First-principles data

1. Al2InGaO6 (P-3m1), (10-10) surface, 8.2 Å film: DFT (LDA) ionization potential 6.29 eV
2. SbAs3N4, sheet: SCAN (remark: doubtful) ionization potential 4.99 eV
3. tetragonal Cl1 Cs1 I1 Tl1 (No. 99), (1 1 0) surface plane, 10.3 Å thick film: HSE06@PBE ionization potential 5.43 eV
4. vacancy-ordered double perovskite rubidium hexachlorostannate, (1 1 1) surface plane, 5.8 Å thick film: DFT-PBEsol ionization potential 6.92 eV
5. HfZr2TiSe8 (P2/m), sheet, 1 layer: rev-vdW-DF2 ionization potential 5.56 eV
6. tetragonal ordered In₀.₂Ga₀.₈As (No. 82), (1 0 0) surface plane, 9.1 Å thick film: DFT-PBEsol ionization potential 4.99 eV
7. ZrTi3N4Cl4 (Cmm2), sheet, 2 layers: PBE+D3(BJ) (remark: doubtful) ionization potential 6.60 eV
8. wurtzite aluminum arsenide, (10-10) surface plane, 6.9 Å thick film: DFT-r2SCAN ionization potential 5.66 eV [observed: AlAs (F-43m): ionisation energy = 6 eV]
9. rhombohedral ordered In₀.₅Ga₀.₅Se (No. 160), two-dimensional structure, number of layers: 1: r²SCAN+D4 (remark: doubtful) ionization potential 6.35 eV
10. trirutile MgBi₂O₆, (1 0 0) surface plane, 4.9 Å thick film: DFT-PBEsol ionization potential 7.78 eV
11. Tl2BiSbSe4 (C2/m), (010) surface, 8.4 Å film: DFT (LDA) ionization potential 4.80 eV
12. hexagonal Li3P (P63/mmc), (11-20) surface, 8.5 Å film: DFT-r2SCAN ionization potential 4.07 eV
13. KMgBi (P4/nmm), (100) surface, 12.2 Å film: DFT-PBEsol ionization potential 3.59 eV
14. rhombohedral Mo1 Se1 Te1 (No. 160), two-dimensional structure, number of layers: 1: WC (remark: doubtful) ionization potential 4.82 eV
15. rhombohedral ordered In₀.₄Ga₀.₆As (No. 160), (11-20) surface plane, 4.1 Å thick film: DFT-PBEsol ionization potential 5.21 eV
16. trigonal Al3 As1 P2 (No. 156), (11-20) surface plane, 5.9 Å thick film: DFT (LDA) ionization potential 5.65 eV
17. WSeTe (Pnma), sheet, 2 layers: DFT (LDA) ionization potential 5.00 eV
18. ε-InSe (P-6m2), sheet, 2 layers: r²SCAN+rVV10 ionization potential 5.93 eV
19. SrIn2P2 (P63/mmc), (11-20) surface, 8.2 Å film: DFT-PBEsol ionization potential 3.67 eV
20. demicheleite-(I) (BiSI) (Pnma), (010) surface, 6.2 Å film: DFT-r2SCAN ionization potential 5.80 eV [observed: BiSI (Pnma): ionisation energy = 6.1 eV (approximate; BiOI contamination observed on sample surface)]
21. BiSbSTe2 (R3m), sheet, 2 layers: HSE06@PBE (remark: doubtful) ionization potential 4.95 eV
22. orthorhombic antimony selenide (No. 62), two-dimensional structure, 2-layer slab: HSE06+D3(BJ) ionization potential 5.34 eV [observed: Sb2Se3 (orthorhombic, Pbnm setting, Pnma): ionisation energy = 5.13 eV ((100) face, XPS valence band edge and secondary electron cut-off)]
23. monoclinic K1 Mn1 S2 (No. 15), (0 0 1) surface plane, 4.9 Å thick film: DFT-PBE ionization potential 4.40 eV
24. MgCd3O4 (Amm2), (010) surface, 8.7 Å film: optB88-vdW (remark: doubtful: the cells may differ in a second way, such as a distortion that only some of them made, so their differences needn't come from the stated change) ionization potential 5.58 eV